First-principles data

RbO₃Cl in P2₁/m by HSE06@PBE => calculated smallest direct gap 7.221 eV
CaF₂ in Fm3̄m, -0.5% uniaxial strain along [001] by TASK => calculated smallest direct gap 10.24 eV [expt.: unstrained CaF2 (fluorite, Fm-3m): smallest direct gap = 11.7 eV (single crystal, Γ15-Γ1 interband transition, above exciton peak, reflection spectra)]
CeRu₄P₁₂ in Im3̄ by DFT (r2SCAN) => calculated smallest direct gap 0.320 eV [expt.: optical gap = 0.2 eV (filled skutterudite, optical)]
Ag₂In₂SeTe₃ in C2, -2.4% biaxial strain in the (001) plane by B3LYP => calculated smallest direct gap 1.271 eV
ordered Sc₀.₆In₀.₄N in Immm by DFT (PBEsol) => calculated smallest direct gap 1.084 eV
Zn2SSe in P-4m2 by HSE06@PBE => calculated smallest direct gap 2.754 eV
Ga₅AlP₆ in P31m by HSE06@PBE => calculated smallest direct gap 2.291 eV
Bi₂STe₂ in R3m, at 4.5 GPa by HSE06@PBE => calculated smallest direct gap 0.790 eV [expt.: Bi2STe2 (R-3m) at ambient pressure: band gap = 0.22 eV (polycrystal, from the Seebeck coefficient against temperature)]